Simulation summary

Within SCAN, WAs2 (I4/mmm) (remark: doubtful: it includes the strain energy of another functional's geometry) is found to have a formation energy of 0.3 eV per atom. Heusler Ni₂MnGe (Fm3̄m, cubic) was studied in PW91, where its formation energy equals -0.2 eV per atom. A two-dimensional crystal of LaLuGeI₂ was studied in GGA-PBEsol, where its formation energy equals -1.3 eV per atom. Ga5Al3Se8 (P3m1) was studied in PET-MAD-S 1.6+D3(BJ) (machine-learned potential), where its formation energy equals -0.7 eV per atom. tetragonal SnSi₄Ge₅ (I4̄, tetragonal) was studied in GGA-PBEsol, where its formation energy equals 0.0 eV per atom. rhombohedral InGaO₃ (R32, rhombohedral) was studied in GGA-PBEsol, where its formation energy equals -1.8 eV per atom. Within r2SCAN+rVV10, monoclinic NaHgAsS₃ (Cc, monoclinic) (remark: doubtful: it includes the strain energy of another functional's geometry) is found to have a formation energy of -0.6 eV per atom. monoclinic In₄BAlAs₅P (Cm, monoclinic) was studied in GGA-PBE, where its formation energy equals -0.1 eV per atom. Within r²SCAN, tetragonal InGaAs₂ (P4/mmm, tetragonal) is found to have a formation energy of 0.2 eV per atom. orthorhombic LiTaO₃ (Cmcm, orthorhombic) was studied in r²SCAN (remark: doubtful: it includes the strain energy of another functional's geometry), where its formation energy equals -2.8 eV per atom. In experiments on LiTaO3 (rhombohedral, R3c), the formation enthalpy is -1416 kJ/mol (powder, 298 K, oxide melt solution calorimetry with thermochemical cycle). cubic Ag₃Zn (Pm3̄m, cubic) was studied in PET-OMat-S (machine-learned potential), where its formation energy equals 0.0 eV per atom. IrNi2Si6 (P-3m1) was studied in PET-OMat-S (machine-learned potential), where its formation energy equals -0.4 eV per atom. Within GGA-PBE, trigonal W₂TeO₉ (P3̄m1, trigonal) (remark: doubtful: it includes the strain energy of another functional's geometry) is found to have a formation energy of -1.6 eV per atom. monoclinic In₆PAs₅ (Cm, monoclinic) was studied in LDA (remark: doubtful: it includes the strain energy of another functional's geometry), where its formation energy equals -0.2 eV per atom. Within BLYP, TaNb2TiC3 (R3m) (remark: doubtful: it includes the strain energy of another functional's geometry) is found to have a formation energy of -0.7 eV per atom. Within optB88-vdW, hexagonal PtPdSi (P6₃/mmc, hexagonal) is found to have a formation energy of -0.3 eV per atom. Within SevenNet-l3i5 (machine-learned potential), AsTaO4 (Cmmm) is found to have a formation energy of -1.9 eV per atom. trigonal Hf₅S₈Se₂ (P3̄m1, trigonal) was studied in GGA-PBEsol (remark: doubtful: it includes the strain energy of another functional's geometry), where its formation energy equals -1.6 eV per atom. tetragonal La₂RuAlO₆ (P4/mmm, tetragonal) was studied in GGA-PBEsol, where its formation energy equals -2.8 eV per atom. orthorhombic TaMnB₂ (Amm2, orthorhombic) was studied in PET-OMat-S (machine-learned potential), where its formation energy equals -0.6 eV per atom. ScInGa2O6 (Cm) was studied in GGA-PBEsol, where its formation energy equals -2.2 eV per atom. rhombohedral Bi₄SeTe₅ (R3̄m, rhombohedral) was studied in rev-vdW-DF2, where its formation energy equals -0.3 eV per atom. Within GGA-PBE, monoclinic SnGe₄Si (P2₁, monoclinic) (remark: doubtful: it includes the strain energy of another functional's geometry) is found to have a formation energy of 0.1 eV per atom. Hf3N4 (I-43d) was studied in r²SCAN (remark: doubtful: it includes the strain energy of another functional's geometry), where its formation energy equals -1.6 eV per atom.